Calculated properties

| compound | symmetry | case | method | result | experiment |
|---|---|---|---|---|---|
| MoGa4 | Im-3m, #229 | - | r2SCAN meta-GGA | computed band gap 0.0 eV | - |
| TaNiPt2 | Pmmn | (012) surface, no spin | r2SCAN meta-GGA | surface energy per unit area 2.5 J/m² | - |
| Ba3P2O6 | P-1, #2 | - | r2SCAN meta-GGA | net spin moment 0.0 μ_B/atom | - |
| BaRh12B6 | R-3m | - | r2SCAN meta-GGA | formation energy from the elements -0.4 eV/atom | - |
| Ba2AgO3 | Immm, #71 | - | r2SCANh | largest atom-resolved magnetic moment 0.22 μB; magnetization 0.00 T | - |
| TlMnF6 | P-1 | - | r2SCAN+U | G-modulus 20 GPa; Young's modulus 47 GPa | - |
| V3Cr2 | I4/mmm, #139 | - | r2SCAN meta-GGA | largest atom-resolved magnetic moment 1.31 μB; magnetization 0.17 T; unsigned degree of spin polarisation at EF 46 % | - |
| Y3ZnIn2 | P4/mmm, #123 | reaction: uptake_H2 | the RPA on a reaction (on r2SCAN's orbitals) | RPA energy released on H2 uptake 2.28 eV per molecule | - |
| Y3GaTe2 | Immm | - | the RPA on the bulk modulus (on r2SCAN's orbitals) | RPA bulk modulus 64 GPa | - |
| V6FeNi | Pm-3, #200 | - | r2SCAN meta-GGA | bulk modulus K 199 GPa | - |
| Ruddlesden–Popper Sr4Ti3O10 | - | - | r2SCAN meta-GGA | ε∞ (r2SCAN) 5.09 | electronic permittivity 4.7 (powder, infrared reflectivity fit) |
| CoSeO4·5H2O | P-1, #2 | - | r2SCAN+rVV10 | density 2.64 g/cc; ΔE vs. competing phases 15 meV per atom; atomisation energy per atom 3.74 eV/atom | density 2.512 g/cm³ (triclinic) |
| BiMn2O2(AsO4) | Pnma, #62 | - | r2SCAN+U | formation energy from the elements -1.8 eV/atom | - |
| Fe4Ni | Fmmm | - | r2SCAN meta-GGA | formation energy from the elements 0.0 eV/atom | - |
| PrCo2In | Pmma, #51 | - | GGA-PBEsol | formation energy from the elements -0.2 eV/atom | - |
| Ni2Ge3O8 | P21/c, #14 | - | r2SCAN+U | G-modulus 63 GPa; Young's modulus 162 GPa | - |